Simulation summary

Q: What does LDA give for Sn3Ge3Cl16 (P1, No. 1) (uniaxial strain ε = +4.5% along [100])?
A: The electron effective mass is 1.24 electron masses.

Task: estimate the rev-vdW-DF2 result for TeAs2 (P-3m1) (+1.5% uniaxial strain along [1-100]).
Answer: energy relative to the unstrained cell 1.165 meV/atom and uniaxial stress, positive in tension 1.075 GPa

Task: estimate the PBEsol result for NbTi2Si3C6 (P3m1, No. 156).
Answer: reflectance at 589 nm 40.13 %, refractive index at 589 nm 3.987, extinction coefficient at 589 nm 1.330, refractive index at 193 nm 2.058 and extinction coefficient at 193 nm 1.736

Q: What does PBEsol+D3 give for Kr (Fm-3m) (at 3 GPa)?
A: The volume is 32.7 Å³ per atom.

Task: estimate the PBEsol result for Rb2NbBr6 (Fm-3m, No. 225).
Answer: Poisson's ratio (Hill average) 0.280, longitudinal speed of sound in a polycrystal 2.330 km/s, transverse speed of sound in a polycrystal 1.288 km/s and elastic Debye temperature 135.2 K

Task: estimate the PET-OMat-S (machine-learned potential) result for EuFe5 (P6/mmm, No. 191).
Answer: lowest optical phonon at the zone centre (negative if imaginary) 89.13 cm⁻¹

Q: What does rev-vdW-DF2+SOC give for HoSCl (Pmmn) (at 2 GPa)?
A: The magnetic moment is 1.29 μB per atom.

Task: estimate the PBEsol result for Be2Zn5S4Se3 (R3m, No. 160).
Answer: formation energy -0.76 eV per atom

Task: estimate the HSE06 result for Ag2InGaS4 (I-42m, No. 121).
Answer: onset of strong absorption (10 per μm) 3.046 eV, reflectance at 589 nm 19.86 %, refractive index at 589 nm 2.593, extinction coefficient at 589 nm 0.182, refractive index at 193 nm 2.395 and extinction coefficient at 193 nm 1.384

Q: What does PBEsol+D3 give for Ga2Te3 (Imm2, No. 44) (remark: doubtful: the gap is so narrow that the bands may be crossed or inverted)?
A: The calculated band gap is 0.06 eV.
Measurements on Ga2Te3 (F-43m) find a band gap of 1.1 eV (298 K).

Task: estimate the TM result for WPd7 (I4/mmm) (at 4.5 GPa).
Answer: density of states within about 0.2 eV of the Fermi level 0.728 states/eV per atom

Q: What does PBEsol give for SeO2Br2 (P4/mmm, No. 123)?
A: The formation energy is -0.10 eV per atom.

Task: estimate the r²SCAN result for Ca3Ga2O6 (I4/mmm) (+1% uniaxial strain along [100]).
Answer: median energy of the optical transitions 9.084 eV, energy relative to the unstrained cell 0.143 meV/atom and uniaxial stress, positive in tension 0.414 GPa

Task: estimate the r²SCAN result for Ba2ZnAl (Imm2, No. 44) (-1.5% equibiaxial strain in (100)) (remark: doubtful: the k-mesh, or the interpolation on it, may be too coarse).
Answer: density of states within about 0.2 eV of the Fermi level 0.757 states/eV per atom, mean Fermi velocity 3.791 10⁵ m/s and energy relative to the unstrained cell 3.066 meV/atom

Task: estimate the r²SCAN result for Ru4NiCu5 (P3m1, No. 156).
Answer: density of states within about 0.2 eV of the Fermi level 0.910 states/eV per atom

Task: estimate the PBEsol result for BaCoNi3O8 (R-3m, No. 166).
Answer: volume 12.9 Å³ per atom

Task: estimate the AM05 result for MnRhCoGe (F-43m) (-1% uniaxial strain along [111]).
Answer: magnetic moment 1.25 μB per atom
In the lab, MnRhCoGe (LiMgPdSn-type (Y-type) cubic Heusler, F-43m) shows a saturation moment per atom of 1.225 μB (5 K, vibrating sample magnetometry up to 50 kOe).

Task: estimate the PET-MAD-S 1.6+D3(BJ) (machine-learned potential) result for Ca3AsBrCl2 (P4/mmm, No. 123) (in the unit cell of Ca3PBrCl2).
Answer: elastic constant C44 21.46 GPa, Poisson's ratio (Hill average) 0.226, longitudinal speed of sound in a polycrystal 5.247 km/s, transverse speed of sound in a polycrystal 3.120 km/s and elastic Debye temperature 344.4 K

Q: What does TASK give for Os2PO5 (I41/amd) (-3% uniaxial strain along [001])?
A: The calculated band gap is 0.00 eV.

Task: estimate the SG4 result for Cr6Ni3Pt (Amm2) (at 8 GPa).
Answer: density of states within about 0.2 eV of the Fermi level 1.205 states/eV per atom

Q: What does r²SCAN give for SnHgZn2S4 (I-42m, No. 121) (-3% (001) biaxial strain, out-of-plane dimension fixed)?
A: The hole mass (harmonic mean over directions) is 1.476 m_e, the energy relative to the unstrained cell is 17.49 meV/atom and the mean in-plane stress, positive in tension is -4.027 GPa.

Q: What does r2SCAN+rVV10 give for CrSeBr (C2/m, No. 12)?
A: The hole mass (harmonic mean over directions) is 1.821 m_e and the largest spin moment on one atom is 3.080 μB.

Q: What does optB86b-vdW give for C4H5BrClN3 (P-1, No. 2) (remark: doubtful)?
A: The hole mass (harmonic mean over directions) is 1.987 m_e.

Q: What does PBEsol give for Ga4N2PAs (P3m1, No. 156) (P3m1 configuration, 10% heteroatomic pairs)?
A: The volume is 16.0 Å³ per atom.

Task: estimate the PBEsol result for CoPt4Ni8 (C2/m, No. 12).
Answer: density 13.99 g/cm³, mean distance to the nearest neighbour 2.530 Å, lattice constant a 8.141 Å, lattice constant b 3.627 Å, lattice constant c 10.56 Å and β of the conventional cell 94.67 °

Task: estimate the r2SCAN+rVV10 result for Hf2CoAl4 (Cm, No. 8) (in the unit cell of Ti2CoAl4).
Answer: density of states within about 0.2 eV of the Fermi level 0.583 states/eV per atom

Task: estimate the r2SCAN+D3(BJ) result for C17H15AsO4 (P1, No. 1).
Answer: volume 9.4 Å³ per atom

Task: estimate the r²SCAN result for CeZnIn (P63/mmc).
Answer: magnetic moment 0.50 μB per atom

Q: What does PET-MAD-S 1.6 (machine-learned potential) give for Rb3SiH7 (P4/mbm)?
A: The bulk modulus is 18 GPa.

Q: What does r²SCAN give for NiWO4 (P2/c, No. 13) (uniaxial [010] strain of +4.5%, laterally clamped)?
A: The electron effective mass is 1.14 electron masses.

Q: What does PBEsol give for InAl5P3Sb3 (P3m1, No. 156)?
A: The volume is 25.4 Å³ per atom.

Task: estimate the HSE06+BSE result for CaAlF5 (Immm, No. 71) (in the unit cell of CaCoF5).
Answer: binding energy of the lowest direct exciton 1.911 eV, energy of the lowest bright exciton 7.391 eV and refractive index at 589 nm with excitons 1.394